DFT results

- Sc₁₀O₆Se₉ (P1̄, no. 2): r2SCAN+rVV10 compression modulus 89 GPa
- ThPo₂Te₃ (Cmcm, no. 63): r2SCAN+D4 compression modulus 17 GPa
- Nb₆Bi₂O (P4̄m2, no. 115): r2SCAN+rVV10 compression modulus 170 GPa
- Co₄Fe₈Te₃Se₉ (Pm, no. 6): r²SCAN compression modulus 18 GPa
- Cs₂In₂O₃ (R32, no. 155): r2SCAN+rVV10 compression modulus 53 GPa
- K2SnTe5 (I4/mcm): r²SCAN compression modulus 18 GPa
- NaC₆ (Pmmm, no. 47): r²SCAN compression modulus 119 GPa
- IrAlSi₆ (R3̄m, no. 166): r²SCAN compression modulus 107 GPa
- Tm3S4 (I4/mmm): r2SCAN+rVV10 compression modulus 90 GPa
- MnOs2Al3Ge2 (P4/mmm): r²SCAN compression modulus 156 GPa
- Ag2SiTe2Se (Cmc21): r2SCAN+rVV10 compression modulus 49 GPa
- NbW₃ (Immm, no. 71): r²SCAN compression modulus 281 GPa
- GeVO₃ (R3̄, no. 148): r2SCAN+U compression modulus 204 GPa
- Sc₂Ru₃In (P3̄m1, no. 164): r²SCAN compression modulus 163 GPa
- CoIrSb₅As (C2/m, no. 12): r²SCAN compression modulus 104 GPa
- Ca4Ti5N9 (C2/m): r²SCAN compression modulus 148 GPa
- CdZn₂S₃ (Cc, no. 9): r²SCAN compression modulus 72 GPa
- orthorhombic dimolybdenum carbide: r²SCAN compression modulus 308 GPa; vs lab value: bulk modulus 307 GPa (by high-pressure x-ray diffraction)
- Ta₉Fe₂₁Al₁₀ (P4/m, no. 83): r²SCAN compression modulus 235 GPa
- RaPrCuS3 (Cmcm): r2SCAN+rVV10 compression modulus 55 GPa
- Rb₂Cu₂TiTe₄ (P4₂/mcm, no. 132): r2SCAN+rVV10 compression modulus 29 GPa
- Tc3N (P63/mmc): r²SCAN compression modulus 353 GPa
- KNa₄Ca₄(AsO₄)₄F (P1, no. 1): r²SCAN compression modulus 69 GPa
- ordered Hg₀.₅Cd₀.₅P₂ (C222₁, no. 20): r2SCAN+rVV10 compression modulus 48 GPa
- In₃Ga₃As₂P₄ (I4̄2d, no. 122): r²SCAN compression modulus 73 GPa
- Ba₄ScNb₃O₁₂ (Im3̄m, no. 229): r²SCAN compression modulus 164 GPa
- Hf₃Zr₄TiO₁₆ (I4̄m2, no. 119): r²SCAN compression modulus 231 GPa
- Nb₆V₃O₁₁ (R3̄m, no. 166): r2SCAN+U compression modulus 169 GPa
- NiGaO₂ (P2₁/m, no. 11): r²SCAN compression modulus 171 GPa
- CaNi₂O₄ (P2₁/m, no. 11): r²SCAN compression modulus 144 GPa
- chalcopyrite-type BeSiP₂: r²SCAN compression modulus 100 GPa
- Cs₇GaAs₂ (Immm, no. 71): r²SCAN compression modulus 4 GPa